Calculations on cubic TiS2 [Fd-3m] with HSE yield a computed min. direct gap of 0.20 eV. Experimentally, YOF (R-3m) has a band gap of 7.2 eV (powder). Experimentally, YOF (phase not stated) has a density of 5.18 g/cm³. With HSE, we obtain for cubic yttrium oxide fluoride [F-43m, cubic] a computed min. direct gap of 7.58 eV and a density ρ of 5.30 g cm⁻³. With HSE, we obtain for lanthanum sulfobromide [Pnma, orthorhombic] a computed min. direct gap of 3.66 eV. Calculations on Rb2Ca2W3O12 [P213, cubic] with HSE yield a computed min. direct gap of 5.96 eV. With HSE, we obtain for LiAgC2 [P-6m2, hexagonal] a computed min. direct gap of 3.23 eV. Calculations on Li2PbZrF8 [I-4, tetragonal] with HSE yield a computed min. direct gap of 6.78 eV. With HSE, we obtain for Li2AgAs [F-43m, cubic] a computed min. direct gap of 0.27 eV, a density ρ of 5.25 g cm⁻³ and a decomposition energy (negative if stable) of 26 meV atom⁻¹. With r²SCAN, we obtain for YP5O14 [C2/c] a computed min. direct gap of 6.36 eV. With HSE, we obtain for LiCuF4 [Cmmm, orthorhombic] a computed min. direct gap of 3.39 eV and a density ρ of 3.77 g cm⁻³. Calculations on LaIBr2 [P21/m, monoclinic] with HSE yield a computed min. direct gap of 3.85 eV. With HSE, we obtain for Ba3Sc2O5Cl2 [I4/mmm, tetragonal] a computed min. direct gap of 5.45 eV. With r²SCAN, we obtain for Mg4HgO5 [R-3m, rhombohedral] a computed min. direct gap of 2.55 eV. With HSE, we obtain for Sr2PBr [R-3m, rhombohedral] a computed min. direct gap of 2.36 eV. Calculations on AlSeBr [Pca21, orthorhombic] with HSE yield a computed min. direct gap of 4.51 eV. Calculations on GeAs2Te4 [R-3m] with HSE yield a computed min. direct gap of 0.68 eV. With HSE, we obtain for NaLiBeF4 [Pnma, orthorhombic] a computed min. direct gap of 9.98 eV.